DFT results

We ran DFT (PBEsol) on orthorhombic NiP₃Si₂ (Imm2) and found that its cell parameter a is 3.499 Å, its unit-cell edge length b is 11.08 Å, its unit cell dimension c is 5.283 Å, its calculated density is 3.369 g/cm³, its average nearest-neighbor distance is 2.200 Å and its smallest interatomic separation is 2.162 Å. In experiments on NiP3Si2 (Imm2), a = 3.505, b = 11.071, c = 5.307 Å (X-ray diffraction, on the paper's own axes).
When the (110) surface of CrCo2Al (Fm-3m) (6.0 Å film) is calculated with DFT (PBEsol) (remark: doubtful), the E_surf is 2.54 J/m^2.
When the neutral point defect V_In (site 3 of 6) in monoclinic In₈S₆SeTe (Cm) (cell size N_atoms = 32) is calculated with DFT (PBE), the average nearest-neighbor outward relaxation at the defect site is 0.220 Å and the maximum atomic displacement in the host lattice is 0.717 Å.
When tetragonal Cu₂ScY (P4/mmm) is calculated with PET-MAD-S 1.6 (machine-learned potential), the bulk modulus B is 76 GPa.
When tetragonal Co₈Mo₃Nb (P4̄m2) is calculated with MACE-MPA-0 (machine-learned potential), the G_Hill is 83.39 GPa, the isotropic Young's modulus in the Voigt–Reuss–Hill (VRH) scheme is 220.5 GPa, the max. Γ phonon freq. (computed cell) is 301.9 cm^-1 and the mixing enthalpy with respect to Fd3̄m NbCo₂ and Fd3̄m MoCo₂ is -6.517 meV per atom.
We ran PBE+D3(BJ) on a two-dimensional crystal of rhombohedral Bi₂SSeTe (R3m) (2-layer slab) (remark: doubtful) and found that its ionization potential is 5.79 eV.
When monoclinic GeNiRuSi (001) (P2₁) (13.9 Å slab) is calculated with DFT (PBE), the work function φ is 4.29 eV.
When a sheet of α-HgI2 (P42/nmc) (5 layers) is calculated with PBE+D3(BJ), the cleavage energy Ecl is 0.24 J/m^2.
We ran PBE+D3(BJ) on Al6Ga2Te2Se3S3 (P3m1) and found that its volume is 24.7 A^3/atom.
When tetragonal GeLi (I4₁/amd) is calculated with DFT (PBEsol), the formation enthalpy is -0.31 eV/atom.
When a neutral N vacancy in TiZrCN (P4/mmm) (32-atom cell) is calculated with DFT (PBEsol), the electronic density of states near the Fermi level (within about 0.4 eV) is 0.288 states/eV per atom.
When Mg2CdSnZn4O8 (P1) is calculated with PBE+D3, the direction-averaged hole mass mh (harmonic mean) is 1.875 m₀ and the mixing enthalpy with respect to P1 MgCdZn₂O₄ and P1 MgSnZn₂O₄ is -10.54 meV per atom.
We ran DFT-LDA on orthorhombic silicon(IV) selenide (Ibam) and found that its volume is 26.3 A^3/atom. Measurements on SiSe2 (Ibam) find a volume of 28.28 Å³/atom (diffraction).
We ran DFT-LDA on TiWCN (P3m1) and found that its cell parameter a is 2.869 Å, its unit cell dimension c is 5.513 Å, its calculated density is 10.89 g/cm³, its average nearest-neighbor distance is 2.144 Å and its smallest interatomic separation is 2.130 Å.
When the point defect Mn_Ru in tetragonal NiRuSi₄ (P4/mmm) (1 in every 4 substituted) is calculated with DFT (PBE), the cell parameter a is 3.888 Å, the unit cell dimension c is 5.592 Å, the average distance from the dopant site to its 8 nearest neighbors is 2.381 Å and the per-atom volume change ΔV/V0 is -1.325 %.
When a neutral W vacancy (next to 8 W) in Nb2W3 (I4/mmm) (25-atom cell, W-rich) is calculated with r2SCAN meta-GGA, the formation enthalpy is 4.78 eV.
We ran DFT (PBEsol) on the (110) surface plane of elpasolite (dipotassium sodium aluminum hexafluoride) (11.5 Å slab) and found that its calculated min. direct gap is 5.606 eV.
When the (100) surface of Cd4HgTe5 (I-4) (20.5 Å film) is calculated with PBE0@PBE, the E_vac − E_CBM is 3.96 eV.
When wurtzite magnesium telluride is calculated with HSE06@PBE, the calculated band gap is 3.14 eV. When MgTe (P63mc) is measured, the band gap is 3.49 eV (β, wurtzite, direct).
When trigonal Ga₆NP₅ (P31m) is calculated with MACE-MPA-0 (machine-learned potential), the bulk modulus B is 75 GPa.
When orthorhombic CNbTaTe (100) (Imm2) (4.8 Å slab) is calculated with vdW-DF-cx, the work function φ is 3.96 eV.
When the neutral point defect V_Sb (next to 4 Se and 2 Te) in triclinic BiSb₃Se₃Te₃ (P1) (cell size N_atoms = 30) is calculated with r²SCAN+D3(BJ), the calculated largest gap near EF is 0.495 eV and the calculated energy separation between the highest filled and lowest empty states is 0.000 eV.
When a sheet of SnGeSeTe (Pmc21) (2 layers) is calculated with rev-vdW-DF2, the calculated band gap is 0.74 eV.
When ilmenite-type zinc tin trioxide is calculated with DFT (PBE), the cell parameter a is 5.378 Å, the unit cell dimension c is 14.29 Å, the calculated density is 6.458 g/cm³, the average nearest-neighbor distance is 2.058 Å and the Sn–neighbour distance averaged over the 6 closest atoms is 2.109 Å. Experiment gives ZnSnO3 (R-3) a = 5.284, c = 14.091 Å (ilmenite, powder X-ray diffraction).
When Au9Cd3SnPb2 (R3) is calculated with DFT-LDA (remark: doubtful: it includes the strain energy of another functional's geometry), the formation enthalpy is -0.09 eV/atom.
When 6H-zinc monosulfide (101̄0) (P6₃mc) (7.7 Å slab) is calculated with DFT-LDA, the calculated min. direct gap is 0.900 eV. In experiments on bulk ZnS (6H, P63mc), the band gap is 3.84 eV.
When cubic CdF₆HgRb₂ (Fm3̄m) is calculated with RPBE, the formation enthalpy is -2.47 eV/atom.
When a two-dimensional crystal of monoclinic Hf₂S₆Ti (C2/m) (2-layer slab) is calculated with GLLB-SC, the calculated min. direct gap is 1.277 eV.
We ran PET-MAD-S 1.6 (machine-learned potential) on orthorhombic Mo₅Nb (Cmmm) (remark: without LO-TO splitting) and found that its maximum zone-center phonon frequency (no LO-TO splitting) is 223 cm^-1.
We ran PET-MAD-S 1.6+D3(BJ) (machine-learned potential) on the neutral point defect Seᵢ in orthorhombic CuNaSe (Cmme) (biaxially strained by +0.8% in the (110) plane, supercell of 24 atoms, pure-element chemical potentials) and found that its formation enthalpy is 1.29 eV.
We ran DFT-LDA on IrPt (R-3m) and found that its cell parameter a is 2.741 Å, its unit cell dimension c is 13.28 Å, its calculated density is 22.32 g/cm³, its average nearest-neighbor distance is 2.721 Å and its smallest interatomic separation is 2.721 Å.
We ran PET-OMat-S (machine-learned potential) on the neutral point defect V_Zn (site 2 of 2) in trigonal MgO₃Zn₂ (P3m1) (biaxial ε∥ = +0.75% in (0001) ({111} in cubic indices), 24 atoms/cell, μi from the pure elements) and found that its formation enthalpy is 5.46 eV.